First-principles data

* BaAl(BO3)F2 (P-62c): r²SCAN+rVV10 modulus of rigidity (G) 46 GPa, elastic modulus (E) 116 GPa
* Sc3Mo2Si3 (P63/mcm): r²SCAN formation energy -0.70 eV/atom
* LaSbSe (Pnma): r²SCAN formation energy -1.75 eV/atom
* Ta5Nb2 (I4/mmm), (105) surface plane: r²SCAN work function Φ 4.40 eV
* Ba2InO3F (P4/nmm): HSE calculated bandgap 3.63 eV; vs experiment: band gap 4.28 eV (powder, diffuse reflectance)
* Ba2HfTiO6 (P4mm): HSE calculated E_g^dir 4.11 eV
* Pr2Ir3Al9 (Cmcm): r²SCAN atomic volume 17.2 Å3/atom
* TaNb3Ni2 (Fmm2): r²SCAN magnetization M 0.00 μB per atom